Simulation summary

HSE06 run on Sc3CoAg2 in Cmmm, +2.4% biaxial strain in the (001) plane finished: calculated band gap = 0.0 eV
evGW0@r²SCAN run on Pb2Mg2SeTe3 in P-4m2 finished: calculated band gap = 1.1 eV
HSE06 run on Ca2CoNi3P4 in P-4m2 finished: calculated band gap = 0.0 eV
PBEsol run on HfZn7 in Fm-3m finished: calculated band gap = 0.0 eV
N12 run on Sc2Ti2O7 in Fd-3m finished: calculated band gap = 2.3 eV
HSE06 run on In2GaBP4 in Amm2 finished: calculated band gap = 1.2 eV
HSE06+D3(BJ) run on In2AlGa3Se6 in P-1, P-1 order with 20% unlike pairs finished: calculated band gap = 1.6 eV
revPBE0 run on chalcopyrite AgGaSe2, at 2 GPa finished: calculated band gap = 2.2 eV [observed: AgGaSe2 (I-42d) at ambient pressure: band gap = 1.83 eV]